DFT results

| Crystal | Symmetry | Method | Calculated band gap [eV] | observed |
|---|---|---|---|---|
| NbP | P63/mmc | rev-vdW-DF2 | 0.00 | NbP (I41md): band gap = 0 eV (a metal, no gap) |